First-principles data

We ran r²SCAN50 on In3Al2P2Sb3 (R3m) and found that its calculated band gap is 2.35 eV.

When CaCoAuSi2 (I-4m2, #119) is calculated with HSE, the density of states within about 0.2 eV of the Fermi level is 0.277 states/eV per atom, the spin polarisation near the Fermi level is -10.66 %, the shear modulus (Hill average) is 59.54 GPa, the Young's modulus (Hill average) is 148.1 GPa, the elastic constant C11 is 178.4 GPa and the elastic constant C12 is 28.32 GPa.

We ran GGA-PBEsol on AgMnI4 (C2) (remark: not the ground state) and found that its formation energy is -0.41 eV per atom.

When Cd3Dy (Fm-3m, #225) is calculated with LDA (remark: not the ground state), the largest spin moment on one atom is 4.621 μB.

We ran r²SCAN on Hf2GaN (R3m, #160) (with the lattice vectors of Hf2AlN) and found that its mean distance to the nearest neighbour is 2.406 Å and its mean distance from the Ga site to its 12 nearest neighbours is 3.050 Å.

We ran HSE on Au2CdGeS4 (I-42m, #121) and found that its calculated smallest direct gap is 0.621 eV and its hole mass (harmonic mean over directions) is 0.232 m_e.

We ran PET-OMat-S (machine-learned potential) on W4NiGaS8 (F-43m, #216) and found that its longitudinal speed of sound in a polycrystal is 4.274 km/s, its transverse speed of sound in a polycrystal is 1.608 km/s and its elastic Debye temperature is 209.2 K.

We ran r²SCAN on Mn4TaNbO9 (P3c1) and found that its formation energy is -2.51 eV per atom.

We ran HSEsol on Mo2ReSnS8 (Pm, #6) and found that its density of states within about 0.4 eV of the Fermi level is 0.207 states/eV per atom.

When PtAg5 (C2/m, #12) is calculated with r²SCAN (remark: doubtful: two programs disagree under PBEsol), the mean distance to the nearest neighbour is 2.854 Å, the lattice constant a is 9.556 Å, the lattice constant c is 8.160 Å and the mean distance from the Ag site to its 12 nearest neighbours is 2.881 Å.

When V4Co5Sb5 (I-4, #82) is calculated with GGA-PBEsol, the volume is 16.4 Å³ per atom.

When UPSe (P4/nmm, #129) is calculated with GGA-PBEsol, the formation energy is -0.95 eV per atom.

We ran HSE on scheelite SrWO4 (I4_1/a, #88) (-1.2% equibiaxial strain in (110)) and found that its lattice constant c is 11.86 Å, its density is 6.327 g/cm³, its mean distance to the nearest neighbour is 1.915 Å, its shortest distance from Sr to its first shell of neighbours is 2.567 Å, its longest distance from Sr to its first shell of neighbours is 2.655 Å and its strain normal to the (110) plane is 0.980 %. In experiments on unstrained SrWO4 (scheelite, I41/a), a = 5.417, c = 11.951 Å. In experiments on unstrained SrWO4 (tetragonal, I41/a), the density is 6.372 g/cm³ (X-ray).

When SiGe (P-6m2) (+0.75% biaxial strain in the (10-10) plane) is calculated with GGA-PBEsol, the calculated smallest direct gap is 0.547 eV.

We ran r²SCAN+rVV10 on Pt3TiTeSe7 (P3m1, #156) (at p = 1 GPa) and found that its lattice constant a is 3.729 Å, its lattice constant c is 21.63 Å, its density is 8.373 g/cm³, its mean distance to the nearest neighbour is 2.546 Å and its mean distance from the Ti site to its 6 nearest neighbours is 2.593 Å.

We ran GGA-PBEsol on LaSiO (R-3m, #166) and found that its formation energy is -2.19 eV per atom.

We ran HSE on Sc3SbIn2F14 (Imm2, #44) (at p = 10 GPa) and found that its calculated smallest direct gap is 4.689 eV.

When Ba2CoNiSb2 (P-6m2, #187) is calculated with HSE (remark: doubtful), the volume is 29.1 Å³ per atom.

When Mo2Ta2S3Te5 (P3m1) is calculated with vdW-DF2, the calculated band gap is 0.00 eV.

We ran GGA-PBEsol on B-Ta2O5 (C2/c, #15) (under uniaxial strain of +2.25% in the [100] direction) and found that its volume is 12.1 Å³ per atom. As measured, unstrained Ta2O5 (Pmmm) has a volume of 12.73 Å³/atom (diffraction).

When Ru5Co7 (P3m1, #156) is calculated with PET-OMat-S (machine-learned potential), the volume is 12.2 Å³ per atom.

We ran GW (G0W0@PBEsol) on Al2Hf2O7 (C2/m, #12) and found that its calculated band gap is 5.41 eV.

We ran PET-MAD-S 1.6 (machine-learned potential) on Ag4CuCl5 (R3m, #160) (+2.4% equibiaxial strain in (0001)) and found that its energy relative to the unstrained cell is 2.019 meV/atom and its mean in-plane stress, positive in tension is 0.529 GPa.

When RbAgSiCl6 (P312, #149) (at p = 4 GPa) is calculated with SevenNet-l3i5 (machine-learned potential), the volume is 25.2 Å³ per atom.